PBEsol run on cubic ZrO2 in Fm-3m finished: lattice constant a = 5.067 Å, density = 6.291 g/cm³, mean distance to the nearest neighbour = 2.194 Å, shortest distance from Zr to another atom = 2.194 Å; vs measured: a = 5.12 Å (cubic fluorite, value depends on stabiliser content), density = 5.9 g/cm³ (cubic, stabilised with CaO)
PBEsol run on HfNbTi2O8 in No. 35, [100] axis strained uniaxially by -1% finished: volume = 11.1 Å³/atom
PBE+D3(BJ) run on α-Bi2SeO5 in No. 39, -0.8% biaxial strain parallel to (001) finished: calculated band gap = 2.81 eV
PET-OMat-S (machine-learned potential) run on PbSrHf2O6 in No. 123, under an applied pressure of 3 GPa finished: lowest optical phonon at the zone centre (negative if imaginary) = -83.00 cm⁻¹
revPBE run on Ga5BP6 in No. 8 finished: hole mass (harmonic mean over directions) = 0.256 m_e
PBEsol run on TiO2-II in No. 60, -1.2% biaxial strain parallel to (010) finished: lattice constant a = 4.487 Å, lattice constant b = 5.568 Å, lattice constant c = 4.827 Å, density = 4.399 g/cm³, mean distance to the nearest neighbour = 1.863 Å, shortest distance from Ti to its first shell of neighbours = 1.863 Å; vs measured: TiO2 (Pbcn): a = 4.531, b = 5.501, c = 4.906 Å (powder, on the paper's own axes); unstrained TiO2 (srilankite, Pbcn): density = 4.37 g/cm³
PBE run on MgCu2Zn2O5 in No. 160 finished: volume = 12.1 Å³/atom
PBEsol run on TaW in No. 65, +1.2% biaxial strain parallel to (001) finished: density of states within about 0.2 eV of the Fermi level = 0.709 states/eV per atom, mean Fermi velocity = 6.680 10⁵ m/s, energy relative to the unstrained cell = 4.955 meV/atom, mean in-plane stress, positive in tension = 3.850 GPa
PBEsol run on Pt3PdGeSi3 in Pm, -1.5% biaxial strain in the (100) plane finished: density of states within about 0.2 eV of the Fermi level = 0.242 states/eV per atom, energy relative to the unstrained cell = 5.893 meV/atom, mean in-plane stress, positive in tension = -4.025 GPa
PBEsol run on MgTiGeO5 in No. 38, +1.2% biaxial strain parallel to (010) (remark: doubtful) finished: hole mass (harmonic mean over directions) = 1.135 m_e
MACE-MPA-0 (machine-learned potential) run on ZrTi2N3 in No. 164 finished: energy of formation = -1.73 eV/atom
r2SCAN run on Al2NP in No. 156 (remark: without LO-TO splitting) finished: top optical phonon = 665 cm-1
PBE+D3(BJ) run on Br2Cl3F3 in No. 8, +1.5% biaxial strain parallel to (001) finished: lattice constant a = 8.805 Å, lattice constant b = 6.729 Å, lattice constant c = 6.422 Å, density = 2.823 g/cm³, mean distance to the nearest neighbour = 2.088 Å, shortest distance from Br to its first shell of neighbours = 1.854 Å
r2SCAN run on HfSi in Cmmm finished: volume = 17.5 Å³/atom; vs measured: HfSi (Pnma): volume = 16.97 Å³/atom (diffraction)
PBEsol run on Sr2PbTiO6 in No. 87 finished: volume = 13.2 Å³/atom
PBE+D3(BJ) run on W2Mo2Se5Te3 in No. 156 finished: volume = 21.4 Å³/atom